YInGaAlAs$_{4}$ (Pm) by DFT (PBEsol) → m$_{h}$* (harmonic average over directions) 0.752 m₀
ordered ZnSiP$_{0.5}$Sb$_{1.5}$ (C2) by PBEsol0+SOC → lowest ω$_{opt}$(Γ) (< 0 if imaginary) 67.37 cm-1
SrO2 (Cmcm) by optB88-vdW (remark: doubtful: it relaxed to a cell whose proportions differ from the given one's by over 8%) → mean atomic volume 17.1 A^3/atom [experimental value: SrO2 (I4/mmm): volume 13.76 Å³/atom (diffraction)]
SiSe2 (I-42d) by r2SCAN meta-GGA → average κ$_{L}$ at 300 K 6.784 W/mK, phonon thermal conductivity perpendicular to the c-axis at 300 K 6.241 W/mK, phonon thermal conductivity along the c-axis at 300 K 7.870 W/mK, average lattice thermal conductivity of the isotopically pure crystal at 300 K 7.122 W/mK
SnSc4S7 (P-3m1) by r²SCAN+rVV10 → mean atomic volume 21.8 A^3/atom
Fe2P-type Pd$_{2}$Ge, +3.6% shear strain between [0001] and [11-20] by r2SCAN meta-GGA → average distance from each atom to its closest neighbor 2.525 angstrom, shortest Pd–X distance (X in the first shell) 2.465 angstrom, maximum first-shell Pd–neighbour separation r$_{max}$ 2.955 angstrom
Ga2Ge2O7 (Fd-3m) by DFT-LDA → conduction-band effective mass 0.20 m₀
BaSr$_{2}$In$_{3}$Sn$_{3}$H$_{3}$ (R3) by MACE-MPA-0 (machine-learned potential) → mean atomic volume 25.0 A^3/atom
HgGaAlSeTe$_{3}$ (P1) by PET-OMAD-S (machine-learned potential) → Voigt–Reuss–Hill shear modulus 17.15 GPa, isotropic Young's modulus in the Voigt–Reuss–Hill (VRH) scheme 43.19 GPa, ν$_{VRH}$ 0.259, longitudinal wave velocity of the polycrystalline aggregate 2.965 km/s, isotropic aggregate V$_{S}$ 1.690 km/s, θ$_{D}$ from elastic constants 180.0 K
V2Ru3Ir3 (P-6m2) by r2SCAN meta-GGA → formation energy -0.36 eV atom⁻¹
KMgRhCl$_{6}$ (P312) by GW (G₀W₀@HSE06) → calculated E$_{g}$^dir 5.052 eV
Cu2InAlSe2S2 (P1) by HISS → mean atomic volume 21.4 A^3/atom
Ti6InGaN2 (Fm-3m) by HSE06 hybrid DFT → calculated bandgap 0.00 eV
BaLuTe$_{2}$ (R-3m) by DFT (PBEsol) → lowest ω$_{opt}$(Γ) (< 0 if imaginary) 81.64 cm-1, ρ$_{ab}$ (phonon-limited, 300 K) 22.71 μΩ cm, 300 K lattice-scattering resistivity along c 28.64 μΩ cm, total EPC strength λ 0.279, electron mean free path (EMFP) at 300 K 9.050 nm
ZrPdIn (Cmcm) by DFT (PBEsol) (remark: without LO-TO splitting) → ω$_{max}$(Γ) 199 cm-1
Y$_{4}$C$_{3}$ (I-43d) by HISS → calculated E$_{g}$^dir 1.463 eV, m$_{h}$* (harmonic average over directions) 0.250 m₀